DFT results

[PBE] NbHfSi4 (space group F222): electronic density of states near the Fermi level (within about 0.2 eV) = 0.227 states/eV per atom
[PBE] SnO, sheet (remark: doubtful): orientationally averaged effective hole mass (harmonic average) = 5.474 mₑ
[LDA] Pb2AsTaO6 (space group Amm2), lattice fixed to that of Pb2SbTaO6: orientationally averaged effective hole mass (harmonic average) = 0.549 mₑ
[PBEsol] GaSb, under an applied pressure of 2 GPa: enthalpy difference with respect to wurtzite = -9.35 meV/atom
[r2SCAN] PdAu3 (space group I4/mmm), +1.5% uniaxial strain along [001], other dimensions held: electronic density of states near the Fermi level (within about 0.2 eV) = 0.306 states/eV per atom, mean Fermi speed = 9.631 10⁵ m/s, uniaxial stress (tension positive) = 2.654 GPa
[PBE] FeLiRb2F6 (space group P-3m1): mean atomic volume = 16 Å3/atom; vs measured: FeLiRb2F6 (R-3m): volume = 14.37 Å³/atom (diffraction)
[revPBE+D3(BJ)] CuPt-ordered GaP0.5As0.5 (space group R3m), +2% uniaxial deformation along [11-20]: calculated minimum direct band gap = 0.595 eV; vs measured: GaP0.5As0.5 (alloy, F-43m): smallest direct gap = 2.04 eV (polycrystal, 1e+17 carriers per cm³, 300 K, electroreflectance)
[MACE-MPA-0 (machine-learned potential)] Mn2PtMo (space group F-43m): frequency of the lowest Γ-point optical mode (negative values denote imaginary frequencies) = 111.0 1/cm
[LDA] 24R-SiC, (0001) biaxial strain, ε = +2.4%: lattice parameter a = 3.141 Å, lattice parameter c = 59.89 Å, ρ = 3.123 g/cc, mean NN distance = 1.886 Å, smallest first-neighbour distance of carbon = 1.884 Å, largest C–ligand distance in the first coordination shell = 1.915 Å; vs measured: unstrained SiC (27R, R3m): a = 3.079, c = 67.996 Å; unstrained SiC (phase not stated): density = 3.21 g/cm³ (300 K)
[WC] antiperovskite Sr3SnO (space group Pm-3m): modulus of rigidity (Hill average) = 40.89 GPa, VRH-averaged elastic modulus E = 96.97 GPa, c11 = 102.6 GPa, c12 = 25.89 GPa, c44 = 42.66 GPa
[MACE-MPA-0 (machine-learned potential)] Ti2NaLaO6 (space group P4/mmm) (remark: without LO-TO splitting): ω_max(Γ) = 781 1/cm
[r2SCAN] hexagonal BN, relaxed from P63/mmc (remark: doubtful: it includes the strain energy of another functional's geometry): ΔE relative to P-6m2 = 1.76 meV/atom